According to r²SCAN, Cu2Ag2SO (space group Cmm2, no. 35) has an electron effective mass of 0.64 mₑ.
As measured, CrFe2Al (Fm-3m) has a = 5.784 Å (powder, synchrotron XRD). According to GGA-PBEsol, Heusler CrFe2Al has a lattice parameter along the a axis of 5.597 Å.
According to GGA-PBE, the (11-20) surface plane of VNiF (vanadium nickel fluoride) (space group R3m, no. 160) (d_slab = 6.6 Å) has a density of electronic states g(E) within roughly 0.2 eV on either side of the Fermi level of 0.957 states/eV per atom.
According to SevenNet-l3i5 (machine-learned potential), the (100) surface plane of Ti-W compound TiW (space group Cmmm, no. 65) (d_slab = 6.3 Å) has a surface energy γ of 2.89 J m-2.
According to GGA-PBE, a free-standing 2D crystal of Ge3H (bromine replacing the outermost hydrogen) has a calculated bandgap of 0.00 eV.
According to r²SCAN, TaNbWVO8 (space group Pm, no. 6) has a magnetic moment per atom of 0.23 μB per atom.
According to r²SCAN, Ge2BiSbS5 (space group Cm, no. 8) has a formation energy of -0.24 eV/atom.
According to GGA-PBEsol, a neutral Ga-on-Sn antisite (GaSn) in Ca-Ga-Sn compound Ca2GaSn (space group Amm2, no. 38) (28-atom host supercell) has a density of electronic states g(E) within roughly 0.4 eV on either side of the Fermi level of 0.447 states/eV per atom.